Computed values

GGA-PBE predicts that SiGe7 [P-43m, cubic] has an average volume per atom of 23 Å³ per atom.
rev-vdW-DF2 predicts that Sn4PtSe10 [P-3m1, trigonal] (+1% [11-20] uniaxial strain) has an average volume per atom of 25 Å³ per atom.
GGA-PBEsol predicts that Cs4Ti2S5 [Cm, monoclinic] has an average volume per atom of 39 Å³ per atom.
SevenNet-l3i5 (machine-learned potential) predicts that CaZnSn2O6 [R3, rhombohedral] has an average volume per atom of 13 Å³ per atom.
In the lab, unstrained HgSe (F-43m) shows a volume of 27.98 Å³/atom (diffraction). PBE+D3(BJ) gives cinnabar-type HgSe (-1% equibiaxial strain in (0001)) an average volume per atom of 26 Å³ per atom.
RPBE predicts that Zr4In2BO [P-3m1] (at 8 GPa) has an average volume per atom of 18 Å³ per atom.
MACE-MPA-0 (machine-learned potential) predicts that Al2PAs [R3m, rhombohedral] (+0.5% [0001] uniaxial strain) has an average volume per atom of 22 Å³ per atom.
GGA-PBEsol gives Hg3ZnSe2TeS [Pm] (+1% biaxial strain in the (001) plane) an average volume per atom of 28 Å³ per atom.